Calculated properties

With r2SCAN, we obtain for ordered Cd0.8Zn0.2S0.2Te0.2Se0.6 (C2, monoclinic) (uniaxial strain ∥ [010]: +1.6%) a cell volume per atom of 28.1 Å³ per atom.

Calculations on MnFe5Cd4 (P4/mmm, tetragonal) with OFR2 yield a DOS near E_F (about ±0.2 eV) of 0.741 states/eV per atom, a DOS spin polarization near E_F of -23.43 % and a largest single-site spin moment (m_max) of 2.675 Bohr magnetons.

Calculations on ordered BeSiP1.5As0.5 (C2, monoclinic) with PBEsol yield a frequency of the lowest Γ-point optical mode (negative values denote imaginary frequencies) of 152.1 1/cm.

Calculations on hcp Ru (P63/mmc) (-0.8% biaxial strain in the (0001) plane) with SCAN yield a DOS near E_F (about ±0.2 eV) of 0.721 states/eV per atom, an average electron speed at the Fermi level of 7.412 10⁵ m/s, an energy relative to the unstrained structure of 4.005 meV per atom and an average in-plane stress (σ_xx + σ_yy)/2 (tensile > 0) of -6.000 GPa.

Calculations on tetragonal BaYFe4O7 with r2SCAN yield a net magnetic moment μ of 1.31 μB per atom.

With LDA, we obtain for Y2Co5P2 (P4/mmm) a net magnetic moment μ of 0.06 μB per atom.

Calculations on Ag2HgGeS2Te2 (Aem2) with mBJ yield a calculated energy gap of 0.87 eV.

Experiment gives AsO2 (Pnma) a volume of 13.63 Å³/atom (diffraction). Calculations on AsO2 (I41/amd) with PBEsol yield a cell volume per atom of 12.3 Å³ per atom.

With PBEsol+U+SOC, we obtain for Pu2O2S (P-3m1) (+2.4% uniaxial strain along [0001]) a largest single-site spin moment (m_max) of 4.712 Bohr magnetons and a largest single-atom μ_orb (magnitude) of 3.556 Bohr magnetons.

With PET-MAD-S 1.6 (machine-learned potential), we obtain for AgCuF6 (P312, trigonal) a frequency of the lowest Γ-point optical mode (negative values denote imaginary frequencies) of 122.8 1/cm.

With PBEsol, we obtain for CuAlTe2 (R3m, rhombohedral) a DOS near E_F (about ±0.2 eV) of 0.100 states/eV per atom.

With MEAM (force field), we obtain for MnFe4Ni3 (Pmm2, orthorhombic) a cell volume per atom of 11.7 Å³ per atom.

Experimentally, TaNO (P21/c) at ambient pressure has a smallest direct gap of 2.67 eV (powder, optical). With optB86b-vdW, we obtain for beta-TaNO (15 GPa) a calculated lowest direct band-gap energy E_dir of 2.110 eV.

Calculations on ordered AgBSTe0.5Se0.5 (C2, monoclinic) with PBEsol yield a bulk modulus B_0 of 80 GPa.

With PBEsol+SOC, we obtain for Fe5GaSi2 (I4/mmm, tetragonal) (with the lattice vectors of Fe5GaGe2) a DOS near E_F (about ±0.2 eV) of 0.543 states/eV per atom, a largest single-site spin moment (m_max) of 2.387 Bohr magnetons and a largest single-atom μ_orb (magnitude) of 0.052 Bohr magnetons.

With PBEsol, we obtain for SrMg6Al2 (P4/mmm, tetragonal) ((001) in-plane biaxial strain of +1.5%) an average in-plane stress (σ_xx + σ_yy)/2 (tensile > 0) of 0.784 GPa.

Calculations on AgIn2H7 (R-3m) with PBEsol yield a DOS near E_F (about ±0.2 eV) of 0.206 states/eV per atom.

Calculations on PbHg2Zn3Se6 (Pmm2, orthorhombic) with SCAN+rVV10 yield a m_e* of 0.12 mₑ.

Calculations on NbMoSe4 (P-3m1, trigonal) (uniaxial strain ∥ [11-20]: +1.5%) with r2SCAN+D3(BJ) yield a lattice constant a of 3.381 Å, a length of lattice vector c of 25.75 Å, a mass per unit volume of 6.514 g/cm3, a nearest-neighbor distance averaged over all atoms of 2.557 Å, a minimum distance from Mo to its nearest neighbors of 2.537 Å and a longest Mo–X distance (X = first-shell neighbor) of 2.552 Å.

Calculations on SrSn3Ti4O12 (Amm2, orthorhombic) (4 GPa) with HSE06 yield a calculated lowest direct band-gap energy E_dir of 2.090 eV.

With GFN1-xTB (tight binding), we obtain for ordered Ge0.75Si0.25 (P2_1/m, monoclinic) ((001) in-plane biaxial strain of +1%) a frequency of the lowest Γ-point optical mode (negative values denote imaginary frequencies) of 48.57 1/cm.

With r2SCAN, we obtain for Ti8Pb (I4/mmm) (remark: doubtful: the average over energy may be far from the value at the Fermi level itself, and can even change the other way) a DOS near E_F (about ±0.2 eV) of 1.125 states/eV per atom.

With r2SCAN+D3(BJ), we obtain for LiP2VS6 (P2/c, monoclinic) (remark: not the ground state) a cell volume per atom of 19.4 Å³ per atom.

With HSE06, we obtain for CuInBr4 (C2/m, monoclinic) ((100) in-plane biaxial strain of -1.2%) (remark: doubtful: the differences between the cells may be largely numerical noise or rounding) a calculated energy gap of 0.99 eV.